Simulation summary

1. thallium iron oxide TlFeO₂ (R32): HSE06 energy of formation -1.33 eV per atom
2. potassium ruthenium oxide KRuO₃ (R3̄m): r²SCAN energy of formation -1.40 eV per atom
3. CsCrBrCl₂ (P4/mbm): r2SCAN+U+rVV10 net moment 0.80 μB per atom
4. thallium manganese chromium oxide TlMn₂CrO₆ (P1̄): r2SCAN+rVV10 bulk modulus 51 GPa
5. barium iron oxide Ba₂Fe₂O₅ (C2): r2SCANh largest atomic moment 3.57 μB, magnetisation 0.00 T, lead of parallel spins over the best other order -252 meV per magnetic atom [expt.: BaFeO2.5 (monoclinic vacancy-ordered perovskite, P21/c): ordered moment 3.8 μB (for Fe, 300 K, neutron powder diffraction)]
6. CsNiI3 (Pm-3m), transition: Néel: r2SCAN+U fit to orders, Monte Carlo Néel temperature by the fit to orders 341 K
7. CaRu2O6 (Imm2): r2SCAN+rVV10 volume 11.8 Å³ per atom
8. TlAcSe2 (Fm-3m): r2SCAN+rVV10 volume 27.5 Å³ per atom
9. cobalt chromium chloride Co₂CrCl₆ (Pnnm), element: Cr: r2SCAN+U+V mean U by linear response in r2SCAN 5.72 eV, mean V to the ligands by linear response in r2SCAN 0.38 eV
10. As₂O₃ (R3m): r2SCAN+D4 calculated band gap 3.68 eV [expt.: As2O3 (monoclinic, P21/c): band gap 4.0 eV]
11. K₃O(N₃) (Cc): r2SCAN+rVV10 volume 19.2 Å³ per atom
12. EuRh₃B₂H₂ (Cmmm): r²SCAN net moment 0.86 μB per atom
13. strontium iron selenide Sr₄FeSe₅ (P4/nmm): r²SCAN volume 29.6 Å³ per atom
14. Ba₃Hf₃O₆(BO₃)₂ (P6̄2m): r²SCAN net moment 0.00 μB per atom
15. intermetallic ZrCoZnAl₄ (P4/mmm): r²SCAN net moment 0.00 μB per atom
16. gamma-Na₂MoO₄: r²SCAN bulk modulus 38 GPa
17. Tl₂WO₂F₄ (C2): r2SCAN+rVV10 density 8.02 g/cm³, energy above competing phases -58 meV/atom, cohesive energy 4.86 eV/atom
18. thulium magnesium sulfide Tm₄MgS₇ (Cm): r²SCAN density 6.03 g/cm³, energy above competing phases 31 meV/atom
19. sodium thallium sulfide Na₅TlS₄ (Pmn2₁), ion: Na, by: vacancy: the learned potential PET-MAD (on structures that it relaxed and DFT didn't) migration barrier for Na by vacancies, by a learned potential 0.17 eV, migration barrier for Na by vacancies in all three directions, by a learned potential 0.29 eV
20. intermetallic Ti₂Co (I4/mcm): r²SCAN energy of formation -0.17 eV per atom
21. intermetallic LaY₂Co₂ (C2/m): GGA-PBEsol energy of formation -0.14 eV per atom
22. scandium osmium boride Sc₂OsB₂ (P4/mbm): GGA-PBE volume 12.8 Å³ per atom
23. KInBi2 (Imm2): GGA-PBE volume 38.6 Å³ per atom
24. CdCN₂ (R3̄m): r²SCAN volume 13.2 Å³ per atom [expt.: volume 13.10 Å³/atom (diffraction)]
25. CrRuF7 (P21/m): r2SCAN+U volume 13.2 Å³ per atom
26. cesium thallium fluoride Cs₃TlF₆ (R3̄c): GGA-PBEsol calculated least direct gap 3.92 eV
27. lithium iron niobium oxide Li₃FeNbO₅ (Cm): HSE06 largest atomic moment 3.41 μB, magnetisation 0.00 T, lead of parallel spins over the best other order -34 meV per magnetic atom
28. lithium thallium copper oxide LiTlCu₂O₄ (P4₂/mmc): r²SCAN spin polarisation of a current along its best direction 0.0 %, largest altermagnetic splitting 0.00 eV, mean altermagnetic splitting 0.000 eV, lead of the best altermagnetic order over the best other -22.1 meV per magnetic atom
29. ordered Cs₀.₅Rb₀.₅F (R3̄m): r2SCAN+rVV10 volume 24.0 Å³ per atom
30. calcium copper cobalt oxide CaCu₃Co₄O₁₂ (Im3̄), element: Cu: PBEsol, harmonic lowest optical phonon at Γ (negative if imaginary) by PBEsol 137 cm⁻¹, highest phonon at Γ without the LO shift by PBEsol 678 cm⁻¹, lowest phonon among the waves that double the cell (negative if imaginary) by PBEsol 108 cm⁻¹, most imaginary phonon (negative, or 0 if there is none) by PBEsol 0 cm⁻¹, top of the phonon spectrum by PBEsol 678 cm⁻¹, mean phonon frequency by PBEsol 378 cm⁻¹
31. potassium silver arsenide K₃Ag₃As₂ (R3̄m): r2SCAN+rVV10 net moment 0.00 μB per atom
32. RbMn2CuSb2 (P4/nmm): r²SCAN largest atomic moment 4.22 μB, magnetisation 0.00 T, lead of parallel spins over the best other order -253 meV per magnetic atom